{"formula": "CuCdNiF6", "sg": "P-31c", "xc": "DFT (r2SCAN)", "magnetic moment per atom [μ_B/atom]": 0.33}
{"formula": "GeSSe", "case": "2D sheet", "xc": "hybrid DFT (HSE06)", "calculated energy gap [eV]": 0.76}
{"formula": "TlGaSeTe", "sg": "R3m", "xc": "hybrid DFT (HSE06)", "calculated min. direct gap [eV]": 0.511}
{"formula": "Sb2SSeTe", "sg": "R3m, no. 160", "xc": "PBE+D3(BJ)", "remark": "doubtful", "orientationally averaged electronic relative permittivity εr,∞": 32.24, "direction-averaged n(0)": 5.678}
{"formula": "La4PdGe8", "sg": "Pmm2, no. 25", "case": "at 5 GPa", "xc": "DFT (PBEsol)", "a [Å]": 4.027, "unit-cell edge length b [Å]": 4.168, "c lattice constant [Å]": 16.78, "theoretical density [g/cm³]": 7.327, "⟨dNN⟩ [Å]": 2.730}
{"formula": "ZrSnO4", "sg": "Cmmm", "case": "-3% biaxial strain in the (010) plane", "xc": "GW (G0W0@LDA)", "calculated energy gap [eV]": 4.45}
{"formula": "MgAgAs-type ScAuSn", "case": "-1.5% uniaxial strain along [001]", "xc": "DFT (PBE)", "remark": "without LO-TO splitting", "highest-frequency Γ mode without LO–TO splitting [cm⁻¹]": 202}
{"formula": "MnPtAl4", "sg": "I4/mmm", "xc": "SevenNet-0 (machine-learned potential)", "VRH shear modulus G [GPa]": 33.29, "E_VRH [GPa]": 90.26}
{"formula": "GeBiSbTe4", "case": "sheet", "xc": "DFT (PBE)", "remark": "doubtful: it includes the strain energy of another functional's geometry", "formation enthalpy [eV per atom]": -0.12}
{"formula": "Li2NbOF5", "sg": "P31, no. 144", "xc": "HSE06@PBE", "calculated energy gap [eV]": 6.36}
{"formula": "dolomite-type SrB2SnO6", "xc": "PW91", "atomic volume [Å³/atom]": 12.3, "experiment": "volume 11.82 Å³/atom (diffraction)"}
{"formula": "α-MoB2", "sg": "P6/mmm", "case": "-3% biaxial strain in the (0001) plane", "xc": "DFT (PBEsol)", "electronic DOS in a window of about ±0.2 eV centered on the Fermi energy [states/eV per atom]": 0.485, "Fermi velocity averaged over the Fermi surface [10⁵ m/s]": 6.492, "ΔE vs. the undeformed cell [meV atom⁻¹]": 28.15, "mean in-plane stress (negative in compression) [GPa]": -18.77}
{"formula": "Al2NP", "sg": "R3m, no. 160", "case": "+2% biaxial strain in the (0001) plane", "xc": "HSE03", "calculated energy gap [eV]": 0.20}
{"formula": "KBiHf2O6", "sg": "Amm2, no. 38", "xc": "DFT (r2SCAN)", "atomic volume [Å³/atom]": 14.0}
{"formula": "HfSTe", "case": "2D sheet", "xc": "HSE06@PBE", "calculated energy gap [eV]": 0.66}
{"formula": "chalcopyrite CuGaSe2", "case": "+1.6% biaxial strain in the (001) plane, other dimensions held", "xc": "DFT-LDA", "frequency of the lowest Γ-point optical mode (negative values denote imaginary frequencies) [cm⁻¹]": 70.61}
{"formula": "SnGe2Se2Te", "sg": "P-3m1, no. 164", "xc": "SevenNet-l3i5 (machine-learned potential)", "atomic volume [Å³/atom]": 26.0}
{"formula": "CsLiMn3O6", "sg": "C2, no. 5", "xc": "DFT (PBEsol)", "magnetic moment per atom [μ_B/atom]": 0.27}
{"formula": "AlB2", "sg": "P6/mmm, no. 191", "case": "on the lattice of MgB2", "xc": "DFT (PBEsol)", "remark": "without LO-TO splitting", "highest-frequency Γ mode without LO–TO splitting [cm⁻¹]": 913, "experiment": "unstrained AlB2 (hexagonal AlB2-type, P6/mmm): highest zone-centre phonon 980 cm⁻¹ (Raman scattering)"}
{"formula": "FePd", "sg": "R-3m", "case": "-3% biaxial strain in the (0001) plane, other dimensions held", "xc": "DFT-LDA", "magnetic moment per atom [μ_B/atom]": 1.51, "experiment": "unstrained Fe0.5Pd0.5 (alloy, Fm-3m): saturation moment per atom 1.604 μB"}
{"formula": "La2Pd2GaAs", "sg": "Imm2, no. 44", "xc": "SevenNet-0 (machine-learned potential)", "remark": "without LO-TO splitting", "highest-frequency Γ mode without LO–TO splitting [cm⁻¹]": 192}
{"formula": "hcp Os", "xc": "LAK", "atomic volume [Å³/atom]": 14.3, "experiment": "volume 13.98 Å³/atom (diffraction)"}
{"formula": "fcc Pt", "xc": "PET-MAD-S 1.6 (machine-learned potential)", "atomic volume [Å³/atom]": 15.4, "experiment": "volume 15.09 Å³/atom (diffraction)"}
{"formula": "ordered Mo0.5W0.5S2", "sg": "P-6m2, no. 187", "case": "+0.8% biaxial strain in the (0001) plane", "xc": "GFN1-xTB (tight binding)", "remark": "doubtful: it relaxed to a cell whose proportions differ from the given one's by over 8%", "electron band mass [m_e]": 0.82}